{"compound": "Sc7In3N2", "space_group": "I4/mmm", "method": "r2SCAN meta-GGA", "bulk modulus [GPa]": 92}
{"compound": "Sb₂TeS₂", "space_group": "R-3m", "method": "HSE06 hybrid DFT", "calculated least direct gap [eV]": 1.21, "calculated band gap with spin-orbit coupling [eV]": 1.03}
{"compound": "CsK₂", "space_group": "P6₃/mmc", "system": "(11-23) surface plane", "method": "r²SCAN+rVV10", "surface energy [J/m²]": 0.1}
{"compound": "La₂Hf₂O₇", "space_group": "P2₁/c", "method": "r2SCAN meta-GGA", "elongation of the equilibrium shape": 1.01, "flatness of the equilibrium shape": 1.155, "share of the equilibrium shape on its main form of face [%]": 32, "mean surface energy of the equilibrium shape [J/m²]": 0.90, "formation energy of a 5 nm particle [eV per atom]": -3.558, "sphericity of the equilibrium shape": 0.92}
{"compound": "SrPd₅Sn₃", "space_group": "Cmcm", "system": "(021) surface plane", "method": "RPBE", "surface energy [J/m²]": 0.7}
{"compound": "HgBeSe₂", "space_group": "I-42d", "system": "(110) surface plane", "method": "HSE06, as a correction to r²SCAN+rVV10", "ionisation energy by HSE06 [eV]": 6.05, "electron affinity by HSE06 [eV]": 4.15}
{"compound": "Zr₄BC₃", "space_group": "Pm-3m", "system": "without spin polarization", "method": "r2SCAN meta-GGA", "density [g/cm³]": 6.36, "cohesive energy [eV/atom]": 7.32, "states at Fermi level [per eV per atom]": 0.248}
{"compound": "YPdGa5", "space_group": "P4/mmm", "method": "r2SCAN meta-GGA", "shear modulus [GPa]": 41, "Young's modulus [GPa]": 107}
{"compound": "CrGe7As8Te20", "space_group": "P1", "method": "HSE06 hybrid DFT", "calculated band gap [eV]": 0.5}
{"compound": "ScRh₃Ga₂", "space_group": "Cmmm", "system": "(010) surface plane", "method": "r2SCAN meta-GGA", "surface energy [J/m²]": 1.7}
{"compound": "Zr₂NbB₆", "space_group": "P6/mmm", "system": "Cu as a dilute alloying solute", "method": "r2SCAN meta-GGA", "heat of solution of Cu [eV]": 1.08, "heat of solution of Cu at saturation [eV]": 1.08, "change of volume by one atom of Cu [Å³]": 8.1, "excess of the heat at saturation over that from the element [eV]": 0.00}
{"compound": "BeSiP₂", "space_group": "I-42d", "method": "G₀W₀@r²SCAN", "calculated band gap by G0W0 [eV]": 2.10}
{"compound": "ZrTa₂Al₄", "space_group": "I4/mmm", "system": "(112) surface plane", "method": "r2SCAN meta-GGA", "surface energy [J/m²]": 2.2}
{"compound": "Hf₄GaC₂", "space_group": "P6₃/mmc", "method": "r2SCAN meta-GGA", "shear modulus [GPa]": 96, "Young's modulus [GPa]": 238}
{"compound": "Li₂BaBi₂", "space_group": "I4/mmm", "method": "r2SCAN meta-GGA", "density [g/cm³]": 6.47, "energy above competing phases [meV/atom]": 12, "cohesive energy [eV/atom]": 2.77, "states at Fermi level [per eV per atom]": 0.13}
{"compound": "MgCdGe₂P₄", "space_group": "I-4", "system": "N incorporated on the P sublattice (NP)", "method": "the study of a defect (r²SCAN, against HSE06's band edges)", "defect's formation energy in mid-gap, under the growth that favours it [eV]": 1.87, "defect's formation energy in mid-gap on its cheapest site, under the growth that favours it [eV]": 1.87}
{"compound": "Y3InO6", "space_group": "P1", "system": "(10-1) surface", "method": "r2SCAN meta-GGA", "remark": "may be polar", "surface energy [J/m²]": 1.5}
{"compound": "beta-ZrSi", "space_group": "Cmcm", "system": "(101) surface plane", "method": "GGA-PBEsol", "work function [eV]": 4.2}
{"compound": "Pt₃Ga", "space_group": "P4/mbm", "system": "(100) surface plane", "method": "r2SCAN meta-GGA", "work function [eV]": 5.1}
{"compound": "Nb3B4", "space_group": "Immm", "system": "pH: 0", "method": "a Pourbaix diagram (r²SCAN, with tabulated energies of ions and oxides)", "driving force to decompose in water at pH 0 and 0.3 V [eV per atom]": 3.33, "share of its atoms other than O and H that dissolve or leave as gas at pH 0 and 0.3 V [%]": 57, "volume of the solids with oxygen that it turns into at pH 0 and 0.3 V, over its own": 1.7}
{"compound": "Sr₂Au₃Si", "space_group": "Pmm2", "method": "r2SCAN meta-GGA", "bulk modulus [GPa]": 60}
{"compound": "CeAsO", "space_group": "I4/mmm", "system": "(101) surface", "method": "r2SCAN meta-GGA", "adsorption energy of whole NH3 in r2SCAN [eV]": -0.85}
{"compound": "Nb₄CoSi", "space_group": "P4/mcc", "system": "(112) surface plane, without spin polarization", "method": "GGA-PBEsol", "surface energy [J/m²]": 2.7}
{"compound": "BaGe₇P₁₀", "space_group": "P1", "method": "r2SCAN meta-GGA", "volume [Å³ per atom]": 22}
{"compound": "Mg16Sn8Ge8AsP31", "space_group": "P1", "method": "r²SCANh", "volume [Å³ per atom]": 23}
{"compound": "Cs2SnAs2Se6", "space_group": "P-3", "method": "vdW-DF3-opt2", "volume [Å³ per atom]": 32}
{"compound": "SrBe₂N₂", "space_group": "I4/mcm", "system": "(001) surface plane", "method": "r2SCAN meta-GGA", "remark": "may be polar", "surface energy [J/m²]": 1.9}
{"compound": "HfGa", "space_group": "P4/mmm", "method": "r²SCAN+rVV10", "density [g/cm³]": 11.54, "cohesive energy [eV/atom]": 5.32, "states at Fermi level [per eV per atom]": 0.541}
{"compound": "CuSbSe", "space_group": "Pnma", "method": "derived from HSE06, and from the study of doping limits (r²SCAN+rVV10, against HSE06's band edges)", "span between the two doping limits [eV]": 1.23}
{"compound": "chalcopyrite BeGeP₂", "system": "(101) surface plane", "method": "r2SCAN meta-GGA", "surface energy [J/m²]": 1.2}
{"compound": "Ti₂ZnGe₃", "space_group": "Amm2", "method": "r2SCAN meta-GGA", "bulk modulus [GPa]": 119}
{"compound": "Y₂Ni₂In", "space_group": "Cmmm", "method": "r2SCAN meta-GGA", "energy of formation [eV per atom]": -0.5}